[r2SCAN+D3(BJ)] 1T-TaS2, ε_biax = +2.4% in the (0001) plane: lattice constant a = 3.443 Å, lattice constant c = 5.861 Å, density = 6.762 g/cm³, mean distance to the nearest neighbour = 2.479 Å, shortest distance from S to its first shell of neighbours = 2.479 Å, longest distance from S to its first shell of neighbours = 2.479 Å [expt.: unstrained TaS2 (1T, P-3m1): a = 3.365, c = 5.897 Å (subcell of a superstructure); unstrained TaS2 (1s, P-3m1): density 7.1 g/cm³ (pycnometry)]
[GGA-PBEsol] InAl6P7 (R3m, rhombohedral): lattice constant a = 3.908 Å, lattice constant c = 67.07 Å, density = 2.772 g/cm³, mean distance to the nearest neighbour = 2.375 Å
[r²SCAN] CdHg4SeTe4 (R3m): lattice constant a = 4.597 Å, lattice constant c = 56.09 Å, density = 7.300 g/cm³, mean distance to the nearest neighbour = 2.788 Å, shortest distance from Hg to its first shell of neighbours = 2.756 Å, longest distance from Hg to its first shell of neighbours = 2.850 Å
[HSE] AgCd2InS4 (I-42m, tetragonal): lattice constant a = 5.905 Å, lattice constant c = 11.55 Å, density = 4.749 g/cm³, mean distance to the nearest neighbour = 2.506 Å, shortest distance from Ag to its first shell of neighbours = 2.583 Å, longest distance from Ag to its first shell of neighbours = 2.583 Å
[HSE] ScGaN2 (Cm), +2% uniaxial strain along [010]: lattice constant a = 11.31 Å, lattice constant b = 3.451 Å, lattice constant c = 6.029 Å, density = 4.723 g/cm³, mean distance to the nearest neighbour = 1.984 Å, shortest distance from Sc to its first shell of neighbours = 2.054 Å
[HSE] WMoO6 (R3m), at 2 GPa: lattice constant a = 5.362 Å, lattice constant c = 13.28 Å, density = 5.661 g/cm³, mean distance to the nearest neighbour = 1.756 Å, shortest distance from W to its first shell of neighbours = 1.764 Å, longest distance from W to its first shell of neighbours = 1.764 Å
[r2SCAN+D3(BJ)] ZrTe (P4/nmm), +1.2% biaxial strain in the (001) plane: lattice constant a = 3.821 Å, lattice constant c = 6.970 Å, density = 7.140 g/cm³, mean distance to the nearest neighbour = 2.953 Å, shortest distance from Zr to its first shell of neighbours = 2.953 Å, longest distance from Zr to its first shell of neighbours = 3.264 Å
[r2SCAN+D3(BJ)] Nb2TiSnS8 (P-1, triclinic), ε_[001] = -1.5%, uniaxial: lattice constant a = 6.734 Å, lattice constant b = 6.791 Å, lattice constant c = 6.922 Å, density = 4.103 g/cm³, mean distance to the nearest neighbour = 2.462 Å, shortest distance from S to its first shell of neighbours = 2.434 Å
[r²SCAN] B20 PtAl (P213), +3.6% uniaxial strain along [111]: lattice constant a = 4.902 Å, density = 12.54 g/cm³, mean distance to the nearest neighbour = 2.594 Å, shortest distance from Pt to its first shell of neighbours = 2.589 Å, longest distance from Pt to its first shell of neighbours = 2.717 Å, mean transverse strain = -1.100 % [expt.: unstrained PtAl (FeSi type, P213): a = 4.866 Å; unstrained PtAl (P213): density 12.8 g/cm³ (X-ray)]
[GGA-PBEsol] B2 YZn (Pm-3m): lattice constant a = 3.520 Å, density = 5.875 g/cm³, mean distance to the nearest neighbour = 3.048 Å, shortest distance from Zn to its first shell of neighbours = 3.048 Å, longest distance from Zn to its first shell of neighbours = 3.048 Å [expt.: a = 3.558 Å (β' (ordered beta-brass type), single crystal, 4.2 K, X-ray diffraction)]
[r²SCAN] MgSe (R3m, rhombohedral): lattice constant a = 4.210 Å, lattice constant c = 30.71 Å, density = 3.275 g/cm³, mean distance to the nearest neighbour = 2.571 Å, shortest distance from Se to its first shell of neighbours = 2.569 Å, longest distance from Se to its first shell of neighbours = 2.578 Å [expt.: MgSe (cubic): density 4.2 g/cm³]
[r²SCAN] PtCoO2 (R-3m): lattice constant a = 2.825 Å, lattice constant c = 17.85 Å, density = 11.55 g/cm³, mean distance to the nearest neighbour = 1.924 Å, shortest distance from Co to its first shell of neighbours = 1.898 Å, longest distance from Co to its first shell of neighbours = 1.898 Å [expt.: a = 2.82, c = 17.8 Å (delafossite)]
[r²SCAN] Pb5SnS4Se2 (P-3m1), -1.2% biaxial strain in the (11-20) plane: lattice constant a = 4.226 Å, lattice constant c = 20.60 Å, density = 7.434 g/cm³, mean distance to the nearest neighbour = 2.959 Å, shortest distance from Se to its first shell of neighbours = 3.033 Å, longest distance from Se to its first shell of neighbours = 3.061 Å
[r²SCAN] MgSiSe3 (R-3, rhombohedral): lattice constant a = 6.399 Å, lattice constant c = 18.00 Å, density = 4.518 g/cm³, mean distance to the nearest neighbour = 2.502 Å
[HSE] In4AlPAs4 (Imm2, orthorhombic), at a pressure of 4.5 GPa: lattice constant a = 4.140 Å, lattice constant b = 4.140 Å, lattice constant c = 29.30 Å, density = 5.402 g/cm³, mean distance to the nearest neighbour = 2.516 Å, shortest distance from In to its first shell of neighbours = 2.516 Å
[r²SCAN] V4GaGe (P4/mmm), -2% biaxial strain in the (001) plane: lattice constant a = 3.090 Å, lattice constant c = 8.324 Å, density = 7.232 g/cm³, mean distance to the nearest neighbour = 2.548 Å, shortest distance from V to its first shell of neighbours = 2.506 Å, longest distance from V to its first shell of neighbours = 3.090 Å
[r²SCAN] InBiO4 (Cmmm, orthorhombic), ε_biax = -1.5% in the (001) plane: lattice constant a = 6.693 Å, lattice constant b = 6.946 Å, lattice constant c = 3.387 Å, density = 8.180 g/cm³, mean distance to the nearest neighbour = 2.091 Å, shortest distance from O to its first shell of neighbours = 2.037 Å
[r²SCAN] MgMoRh2 (Cmmm, orthorhombic): lattice constant a = 4.036 Å, lattice constant b = 4.044 Å, lattice constant c = 7.198 Å, density = 9.219 g/cm³, mean distance to the nearest neighbour = 2.693 Å, mean distance from Mo to its 12 nearest neighbours = 2.742 Å
[HSE] Sc2AlN3 (Immm, orthorhombic), ε_[010] = +2.4%, uniaxial: lattice constant a = 3.050 Å, lattice constant b = 4.539 Å, lattice constant c = 9.135 Å, density = 4.173 g/cm³, mean distance to the nearest neighbour = 2.117 Å, shortest distance from Al to its first shell of neighbours = 2.080 Å
[r²SCAN] Al4BSb5 (R3m, rhombohedral): lattice constant a = 4.246 Å, lattice constant c = 52.44 Å, density = 4.426 g/cm³, mean distance to the nearest neighbour = 2.555 Å
[r²SCAN] AgCo2Al3 (P4/mmm, tetragonal): lattice constant a = 2.809 Å, lattice constant c = 9.819 Å, density = 6.573 g/cm³, mean distance to the nearest neighbour = 2.499 Å
[r²SCAN] Pb4SSe2Te (P4/mmm, tetragonal), ε_biax = +1% in the (001) plane: lattice constant a = 4.455 Å, lattice constant c = 12.42 Å, density = 7.726 g/cm³, mean distance to the nearest neighbour = 3.036 Å, shortest distance from Te to its first shell of neighbours = 3.150 Å, longest distance from Te to its first shell of neighbours = 3.266 Å
[r²SCAN] Mg2Zn2S3Se (Pm), -0.8% uniaxial strain along [010]: lattice constant a = 6.462 Å, lattice constant b = 3.929 Å, lattice constant c = 6.889 Å, density = 3.366 g/cm³, mean distance to the nearest neighbour = 2.376 Å, shortest distance from Se to its first shell of neighbours = 2.441 Å
[r²SCAN] BaCaMg (I4mm, tetragonal), ε_biax = +2% in the (110) plane: lattice constant a = 4.208 Å, lattice constant c = 14.79 Å, density = 2.559 g/cm³, mean distance to the nearest neighbour = 3.548 Å, shortest distance from Ba to its first shell of neighbours = 3.786 Å, longest distance from Ba to its first shell of neighbours = 4.415 Å
[r²SCAN] GaAuBi2 (R3m, rhombohedral): lattice constant a = 4.413 Å, lattice constant c = 22.84 Å, density = 8.854 g/cm³, mean distance to the nearest neighbour = 2.746 Å, shortest distance from Au to its first shell of neighbours = 2.778 Å, longest distance from Au to its first shell of neighbours = 2.786 Å
[r2SCAN+D3(BJ)] Tl2Ga2S3Te (P3m1), at 0.5 GPa: lattice constant a = 3.888 Å, lattice constant c = 16.12 Å, density = 6.074 g/cm³, mean distance to the nearest neighbour = 2.546 Å, shortest distance from Ga to its first shell of neighbours = 2.426 Å, longest distance from Ga to its first shell of neighbours = 2.618 Å
[r²SCAN] Ag2Au (I4/mmm), +2% biaxial strain in the (001) plane: lattice constant a = 2.958 Å, lattice constant c = 11.96 Å, density = 13.09 g/cm³, mean distance to the nearest neighbour = 2.888 Å, shortest distance from Au to its first shell of neighbours = 2.892 Å, longest distance from Au to its first shell of neighbours = 2.958 Å
[r²SCAN] Pb3SnS4 (R-3m, rhombohedral), at a pressure of 6 GPa: lattice constant a = 4.075 Å, lattice constant c = 39.96 Å, density = 7.528 g/cm³, mean distance to the nearest neighbour = 2.872 Å, shortest distance from Pb to its first shell of neighbours = 2.897 Å, longest distance from Pb to its first shell of neighbours = 2.905 Å
[r2SCAN+rVV10] WF3 (C2/m, monoclinic), ε_biax = +0.8% in the (001) plane: lattice constant a = 4.574 Å, lattice constant b = 7.918 Å, lattice constant c = 5.396 Å, density = 8.537 g/cm³, mean distance to the nearest neighbour = 2.057 Å, shortest distance from W to its first shell of neighbours = 2.056 Å
[GGA-PBEsol] TiNb2TaC4 (Pmm2): lattice constant a = 3.120 Å, lattice constant b = 4.408 Å, lattice constant c = 6.244 Å, density = 8.945 g/cm³, mean distance to the nearest neighbour = 2.189 Å
[r²SCAN] Al2O3 (Cmc21), +3% biaxial strain in the (001) plane: lattice constant a = 9.967 Å, lattice constant b = 5.675 Å, lattice constant c = 4.834 Å, density = 2.477 g/cm³, mean distance to the nearest neighbour = 1.739 Å, shortest distance from O to its first shell of neighbours = 1.701 Å [expt.: unstrained Al2O3 (corundum, R-3c): density 4 g/cm³ (ruby)]
[r²SCAN] Ag10PtAu (Fmmm, orthorhombic): lattice constant a = 5.728 Å, lattice constant b = 8.283 Å, lattice constant c = 17.27 Å, density = 11.92 g/cm³, mean distance to the nearest neighbour = 2.856 Å, shortest distance from Au to its first shell of neighbours = 2.864 Å